Formula  Theory  r2SCAN resistivity of a square wire of width 8 nm at room temperature, including any spin-orbit correction [uOhm cm]  Drude scattering time τ at room temperature [fs]  r2SCAN Ziman electron-phonon resistivity at 77 K, SOC-corrected where applicable [uOhm cm]  r2SCAN plasma frequency [eV]  Temperature coefficient of the phonon-limited resistivity at room temperature (r2SCAN, with any spin-orbit correction) [% per K]  Resistivity along the most resistive direction divided by that along the least resistive (r²SCAN, any spin-orbit correction included)  experiment
MnP-type NiSi  r²SCAN  16.8  18.3  1.00  5.41  0.392  1.08  plasma energy 3.8 eV (Drude fit to optical constants)